DFT results

With PBE+D4, we obtain for a nanosheet of Al4TeSe2S (remark: doubtful) an ionization potential of 5.33 eV.
With PBE+D3(BJ), we obtain for Hf2ZrSSe5 (P3m1, #156) a shear modulus (Hill average) of 27.22 GPa, a Young's modulus (Hill average) of 65.77 GPa, an elastic constant C11 of 122.9 GPa, an elastic constant C12 of 24.29 GPa and an elastic constant C13 of 9.21 GPa.
With DFT (PBE), we obtain for Cs2Fe5Sb4 (cesium iron antimonide) (Cmcm, #63) a volume of 24.4 Å³/atom.
With DFT (r2SCAN), we obtain for In3P2As (I-4m2, #119) a bulk modulus of 65 GPa.
Calculations on hP12-WB2 with SevenNet-0 (machine-learned potential) yield a volume of 9.3 Å³/atom. In the lab, it shows a volume of 8.91 Å³/atom (diffraction).
With DFT (PBEsol), we obtain for TaTiN2 (tantalum titanium nitride) (Imm2, #44) a formation energy of -1.51 eV/atom.
With rev-vdW-DF2, we obtain for MoReS4 (P-6m2) a formation energy of -0.71 eV/atom.
With MACE-MPA-0 (machine-learned potential), we obtain for InGaSeTe (Ima2, #46) (ε_biax = -0.75% in the (001) plane) an energy relative to the unstrained cell of 0.546 meV/atom and a mean in-plane stress, positive in tension of -0.401 GPa.
With rSCAN, we obtain for BaCu2S2 (barium copper sulfide) (I4/mmm, #139) a computed smallest direct gap of 0.694 eV. When BaCu2S2 (α, Pnma) is measured, the band gap is 2.3 eV.
With PET-OMAD-S (machine-learned potential), we obtain for Zr2NbO6 (zirconium niobium oxide) (P-3m1, #164) (ε_biax = +1% in the (0001) plane) a volume of 10.6 Å³/atom.
Calculations on Sr2PbTiO6 (strontium lead titanium oxide) (Fm-3m, #225) with DFT (r2SCAN) yield an electron effective mass of 0.37 m_e.
With DFT (PBE), we obtain for Mg2SnGeO6 (R3, #146) (under uniaxial strain of +1% in the [11-20] direction) a lattice constant a of 5.176 Å, a lattice constant c of 14.01 Å, a density of 5.116 g/cm³, a mean distance to the nearest neighbour of 1.979 Å, a shortest distance from Ge to its first shell of neighbours of 1.901 Å and a longest distance from Ge to its first shell of neighbours of 2.006 Å.
With DFT (PBE), we obtain for Ti2V2Si3Ge (Pm) a lattice constant a of 4.933 Å, a lattice constant b of 3.666 Å, a lattice constant c of 6.378 Å, a density of 5.105 g/cm³, a mean distance to the nearest neighbour of 2.475 Å and a β of the conventional cell of 91.37 °.
With DFT (PBE), we obtain for GeSi7 (Cmm2, #35) (at 1.5 gigapascals) a longest distance from Si to its first shell of neighbours of 2.439 Å and a change in volume of -1.839 %.
With DFT-LDA, we obtain for AlV2O4 (aluminum vanadium oxide) (Fd-3m, #227) (initial structure: Imma) (remark: not the ground state; doubtful: the cell's symmetry or starting geometry may have kept it from a lower structure) a formation energy of -2.69 eV/atom.
With PBE+D3(BJ), we obtain for Se (P3121, #152) (under uniaxial strain of +1% in the [0001] direction) an electron effective mass of 0.09 m_e.
With PET-OMAD-S (machine-learned potential), we obtain for TaNbN (tantalum niobium nitride) (P3m1, #156) a bulk modulus of 245 GPa.
With hybrid DFT (HSE06), we obtain for Ga2AlAs3 (P3m1) (+1.6% biaxial strain in the (0001) plane) a computed smallest direct gap of 1.259 eV.
Calculations on TiHfCo2Si2 (titanium hafnium cobalt silicide) (P21/m, #11) with PET-OMat-S (machine-learned potential) yield a shear modulus (Hill average) of 93.94 GPa and a Young's modulus (Hill average) of 238.9 GPa.
Calculations on Zr2Tl3Al3 (P-4m2) with PET-OMAD-S (machine-learned potential) yield a formation energy of -0.13 eV/atom.
Calculations on rock-salt TiN (+1.5% biaxial strain in (001), no Poisson relaxation) with r2SCAN+rVV10 yield a lowest optical phonon at the zone centre (negative if imaginary) of 484.5 cm⁻¹.
Calculations on HfCoNi2Si4 (hafnium cobalt nickel silicide) (Pm, #6) (under uniaxial strain of +2% in the [100] direction, other dimensions fixed) with WC yield a density of states within about 0.2 eV of the Fermi level of 0.435 states/eV per atom.
With PBE+U, we obtain for SmPb2VO6 (samarium lead vanadium oxide) (C2/c, #15) a volume of 14.3 Å³/atom.
With MACE-MPA-0 (machine-learned potential), we obtain for LaLuTi2O6 (P4/mmm) (remark: without LO-TO splitting) a highest zone-center phonon of 680 cm-1.
With DFT (PBEsol), we obtain for GeSi5C6 (P31m, #157) (keeping the SnSi5C6 lattice) a lowest optical phonon at the zone centre (negative if imaginary) of 219.7 cm⁻¹.
With PET-OMat-S (machine-learned potential), we obtain for ZrMoN2 (zirconium molybdenum nitride) (P-6m2, #187) (at 10 gigapascals) a volume of 10.6 Å³/atom.
With hybrid DFT (HSE06), we obtain for BaPb3Al2Nb2O12 (I4mm) a computed smallest direct gap of 2.114 eV.
Calculations on ZrTiN2 (P4/mmm) (+1% uniaxial strain along [001]) with PET-OMat-S (machine-learned potential) yield a volume of 11.1 Å³/atom.
With DFT (PBEsol), we obtain for MgZnGa4O8 (magnesium zinc gallium oxide) (F-43m, #216) a formation energy of -2.07 eV/atom.
Calculations on CaBe2As2 (P-3m1) (+2% uniaxial strain along [0001], other dimensions held) with DFT (r2SCAN) (remark: without LO-TO splitting) yield a highest zone-center phonon of 461 cm-1.
Calculations on Eu2BN2F (Pnma, #62) with PBE+U yield a volume of 17.5 Å³/atom.
Calculations on ZnY6Ag intermetallic (P-6m2, #187) (keeping the MgY6Ag lattice) with PBE+SOC yield a density of states within about 0.2 eV of the Fermi level of 1.314 states/eV per atom.